First-principles data

Formula, Symmetry, lab value, Functional, Energy of formation [eV per atom]
delafossite copper(I) chromite, -, "formation enthalpy -670.8 kJ/mol (delafossite 3R, powder, 298 K, third-law analysis of literature emf data with measured heat capacity)", optB88-vdW, -1.7
beta-CdP2, P43212, -, DFT-PBEsol, -0.1